{"compound": "triclinic TlInP2Se6", "space_group": "P-1", "method": "DFT-HSE06", "remark": "it relaxed far from the starting structure", "computed Eg (direct) [eV]": 2.51}
{"compound": "monoclinic Li2In2GeS6", "space_group": "Cc", "system": "on the r2SCAN structure", "method": "G₀W₀@r2SCAN, plus r2SCAN's shift by spin-orbit coupling", "computed Eg (direct) [eV]": 3.77, "measured": "band gap = 3.45 eV"}
{"compound": "half-Heusler TiCoSb", "space_group": "F-43m", "method": "OFR2", "computed Eg (direct) [eV]": 1.87}
{"compound": "scheelite SrWO4", "space_group": "I4_1/a", "system": "on the r2SCAN structure", "method": "LC-ωPBE", "computed Eg (direct) [eV]": 11.76}
{"compound": "BGO (Bi4Ge3O12)", "system": "on the r2SCAN structure", "method": "G₀W₀@HSE06", "computed Eg (direct) [eV]": 6.04, "measured": "band gap = 4.1 eV (eulytite, 298 K, approximate)"}
{"compound": "rutile (TiO2)", "method": "r2SCANh", "computed Eg (direct) [eV]": 3.10, "measured": "smallest direct gap = 3.2 eV (rutile)"}
{"compound": "Ag3CuS2", "space_group": "I41/amd", "system": "on the r2SCAN structure", "method": "an optimally tuned hybrid with spin-orbit coupling", "computed Eg (direct) [eV]": 0.95, "measured": "band gap = 1.05 eV (room-temperature tetragonal, powder, 300 K, diffuse reflectance)"}
{"compound": "demicheleite-(I) (BiSI)", "space_group": "Pnma", "method": "vdW-DF2", "computed Eg (direct) [eV]": 1.62, "measured": "smallest direct gap = 1.63 eV (room-temperature photoluminescence peak)"}
{"compound": "bertrandite Be4Si2O7(OH)2", "method": "DFT-HSE06", "computed Eg (direct) [eV]": 7.89}
{"compound": "orthorhombic BaV2O6·H2O", "space_group": "P2_12_12_1", "method": "r2SCAN0", "computed Eg (direct) [eV]": 6.02}
{"compound": "monoclinic LiSrBO3", "space_group": "P2_1/c", "method": "HSE06+D3", "computed Eg (direct) [eV]": 6.75}
{"compound": "tetragonal SnF4", "space_group": "I4/mmm", "method": "HSE06+D3", "computed Eg (direct) [eV]": 5.99}
{"compound": "trigonal BiTeI", "space_group": "P3m1", "method": "DFT-HSE06", "computed Eg (direct) [eV]": 2.09, "measured": "BiTeI (P-3m1): band gap = 0.38 eV"}
{"compound": "zinc-blende BSb", "method": "r2SCAN0", "computed Eg (direct) [eV]": 4.36}
{"compound": "cubic NiO", "space_group": "Fm-3m", "method": "BEEF-vdW", "computed Eg (direct) [eV]": 1.26, "measured": "NiO (R-3m): band gap = 4.0 eV (powder, O K-edge x-ray emission and absorption)"}
{"compound": "cubic AlN", "space_group": "F-43m", "method": "DFT-PBEsol", "computed Eg (direct) [eV]": 4.06, "measured": "AlN (F-43m): smallest direct gap = 5.93 eV (film, spectroscopic ellipsometry)"}
{"compound": "KY(TeO3)2", "space_group": "Pnma", "system": "on the r2SCAN structure", "method": "mTASK", "computed Eg (direct) [eV]": 4.49}
{"compound": "cubic perovskite RbCaF3", "method": "revPBE", "computed Eg (direct) [eV]": 6.61, "measured": "band gap = 10.9 eV"}
{"compound": "CsYCdSe3", "space_group": "Cmcm", "method": "PBE0", "computed Eg (direct) [eV]": 3.75, "measured": "optical gap = 2.54 eV (for light along the 11.1 Å axis, at an unstated temperature, by optical absorption, on a single crystal)"}
{"compound": "cubic Cd4As2I3", "space_group": "Pa-3", "method": "B3LYP", "computed Eg (direct) [eV]": 2.05}
{"compound": "BaTiSi3O9", "space_group": "P-6c2", "method": "B3LYP", "computed Eg (direct) [eV]": 5.18}
{"compound": "chalcopyrite LiGaTe2", "system": "on the r2SCAN+rVV10 structure", "method": "CAM-B3LYP", "computed Eg (direct) [eV]": 5.07, "measured": "band gap = 2.41 eV"}
{"compound": "ilmenite NaBiO3", "space_group": "R-3", "system": "on the r2SCAN structure", "method": "QSGW", "computed Eg (direct) [eV]": 4.34}
{"compound": "cubic diamond (C)", "method": "DFT-HSE06", "computed Eg (direct) [eV]": 7.03, "measured": "smallest direct gap = 7.3 eV (diamond, 298 K)"}
{"compound": "rock-salt RbCl", "space_group": "Fm-3m", "system": "on the r2SCAN+rVV10 structure", "method": "QSGW", "computed Eg (direct) [eV]": 9.60, "measured": "band gap = 8.2 eV (NaCl type)"}
{"compound": "rhombohedral LiNO3", "space_group": "R-3c", "method": "DFT-PBEsol", "computed Eg (direct) [eV]": 3.47}
{"compound": "CdI2-type CoBr2", "method": "DFT-HSE06", "computed Eg (direct) [eV]": 3.59, "measured": "CoBr2 (P-3m1): band gap = 3.0 eV (film, 1 layer, scanning tunnelling spectroscopy)"}
{"compound": "olivine-type Cd2GeO4", "space_group": "Pnma", "system": "on the r2SCAN structure", "method": "G₀W₀@r2SCAN, plus r2SCAN's shift by spin-orbit coupling", "computed Eg (direct) [eV]": 3.25}
{"compound": "tetragonal CsAg5Te3", "space_group": "P4_2/mnm", "method": "HSE06+D3", "computed Eg (direct) [eV]": 0.56}
{"compound": "pyrochlore Nd2Zr2O7", "method": "r2SCAN+D4", "remark": "4f levels left out", "computed Eg (direct) [eV]": 4.13}
{"compound": "monoclinic Tl2Hg3Se4", "space_group": "C2/c", "system": "on the r2SCAN+rVV10 structure", "method": "DD-RSH-CAM with spin-orbit coupling", "computed Eg (direct) [eV]": 2.00, "measured": "optical gap = 1.57 eV (at an unstated temperature)"}
{"compound": "orthorhombic Na2ZnSn2S6", "space_group": "Fdd2", "system": "on the r2SCAN+rVV10 structure", "method": "PBE0", "computed Eg (direct) [eV]": 3.52, "measured": "band gap = 2.71 eV (orthorhombic)"}